DFT results

Task: estimate the MACE-MPA-0 (machine-learned potential) result for Fe2Ni5 (space group R-3m) (+1.5% biaxial strain in the (11-20) plane).
Answer: cell volume per atom 11.5 Å³/atom

Task: estimate the EAM (force field) result for TaWCo6 (space group P-6m2) (+1.2% uniaxial strain along [11-20]).
Answer: cell volume per atom 12.1 Å³/atom

Q: What does SCAN give for bcc V (at a pressure of 7.5 GPa)?
A: The cell volume per atom is 12.8 Å³/atom.
In experiments on V (Im-3m) at ambient pressure, the volume is 13.88 Å³/atom (diffraction).

Task: estimate the PBEsol result for C15 NaAu2 (remark: doubtful).
Answer: cell volume per atom 19.8 Å³/atom
As measured, it has a volume of 20.16 Å³/atom (diffraction).

Q: What does SevenNet-0 (machine-learned potential) give for HfW3Mo2N6 (space group C2/m)?
A: The cell volume per atom is 10.4 Å³/atom.

Q: What does LDA give for Ga2CS (space group P3m1)?
A: The cell volume per atom is 15.5 Å³/atom.

Task: estimate the PET-OMat-S (machine-learned potential) result for Ti2Fe4SnC (space group P4/mmm) (at a pressure of 4 GPa).
Answer: cell volume per atom 11.7 Å³/atom

Task: estimate the PBE result for fcc Ir (space group Fm-3m) (+1.5% biaxial strain in the (111) plane).
Answer: cell volume per atom 14.8 Å³/atom
Experimentally, unstrained Ir (Fm-3m) has a volume of 14.15 Å³/atom (diffraction).

Task: estimate the MACE-MPA-0 (machine-learned potential) result for Hf3ZrC3P (space group Pmmm).
Answer: cell volume per atom 14.0 Å³/atom

Q: What does SevenNet-l3i5 (machine-learned potential) give for MgRuP2 (space group R3m)?
A: The cell volume per atom is 20.6 Å³/atom.

Task: estimate the PET-OMat-S (machine-learned potential) result for Ba2Sc2MnO6 (space group I4/mmm).
Answer: cell volume per atom 15.5 Å³/atom

Task: estimate the rigid-ion Morse (force field) result for Mg2Zn5O7 (space group R3m).
Answer: cell volume per atom 11.8 Å³/atom

Q: What does PBE+D3(BJ) give for InAlS3 (space group Cm) (-1% uniaxial strain parallel to [010])?
A: The cell volume per atom is 20.6 Å³/atom.

Q: What does PBEsol+U give for GeSiO4 (space group Cmmm)?
A: The cell volume per atom is 8.8 Å³/atom.

Task: estimate the PBE result for In3Te4 (space group Fd-3m).
Answer: cell volume per atom 35.3 Å³/atom

Task: estimate the PET-OMAD-S (machine-learned potential) result for Ba2ZnTeO6 (space group Fm-3m) (under biaxial strain of -2% in the (001) plane).
Answer: cell volume per atom 13.4 Å³/atom

Task: estimate the PBE result for B2 HfRu (space group Pm-3m) (remark: doubtful).
Answer: cell volume per atom 17.0 Å³/atom
Measurements on it find a volume of 16.77 Å³/atom (diffraction).

Task: estimate the PET-OMAD-S (machine-learned potential) result for ordered PdGe0.5Si0.5 (space group Pmn2_1) (under biaxial strain of -1% in the (010) plane).
Answer: cell volume per atom 15.0 Å³/atom

Task: estimate the PET-OMAD-S (machine-learned potential) result for SnO2 (space group P3_121).
Answer: cell volume per atom 16.5 Å³/atom
Measurements on SnO2 (P42/mnm) find a volume of 11.92 Å³/atom (diffraction).

Q: What does PBEsol give for antiperovskite Mn3GaC (space group Pm-3m) (↑↓↑↓ spin stacking of (111) planes)?
A: The cell volume per atom is 10.8 Å³/atom.
Experimentally, Mn3GaC (Pm-3m) has a volume of 11.83 Å³/atom (diffraction).

Task: estimate the PBEsol result for aktashite (Cu6Hg3As4S12) (+1.5% uniaxial strain parallel to [0001]).
Answer: cell volume per atom 20.0 Å³/atom
Measurements on unstrained Cu6Hg3As4S12 (R3) find a volume of 20.31 Å³/atom (diffraction).

Task: estimate the rev-vdW-DF2 result for TaReS2Se2 (space group P3m1).
Answer: cell volume per atom 19.7 Å³/atom

Q: What does r2SCAN give for BaLaAuSi3 (space group Amm2)?
A: The cell volume per atom is 24.4 Å³/atom.

Task: estimate the PET-OMAD-S (machine-learned potential) result for TaSi5Ge6 (space group Pmm2).
Answer: cell volume per atom 21.9 Å³/atom

Task: estimate the EAM (force field) result for CoNi7Al8 (space group Pmmm) (under biaxial strain of +0.5% in the (001) plane).
Answer: cell volume per atom 11.5 Å³/atom

Task: estimate the PET-OMat-S (machine-learned potential) result for ZnMnNiO4 (space group Imma).
Answer: cell volume per atom 10.6 Å³/atom

Q: What does PBEsol give for CoSi (space group Pmmn)?
A: The cell volume per atom is 10.9 Å³/atom.

Task: estimate the PBE result for Mo4Al2CO (space group P-3m1).
Answer: cell volume per atom 13.2 Å³/atom

Q: What does MACE-MPA-0 (machine-learned potential) give for In3AlB2As6 (space group Cm) (at 2.5 GPa)?
A: The cell volume per atom is 22.1 Å³/atom.

Q: What does CHGNet 0.3.0 (machine-learned potential) give for KF (space group Fm-3m) (+0.5% uniaxial strain parallel to [111])?
A: The cell volume per atom is 20.5 Å³/atom.
Experimentally, unstrained KF (Fm-3m) has a volume of 19.11 Å³/atom (diffraction).

Task: estimate the PBEsol result for ordered Ga0.75Al0.25As (space group Cm).
Answer: cell volume per atom 23.0 Å³/atom

Q: What does MACE-MPA-0 (machine-learned potential) give for cubic BaMoO3 (under biaxial strain of +1% in the (110) plane)?
A: The cell volume per atom is 14.5 Å³/atom.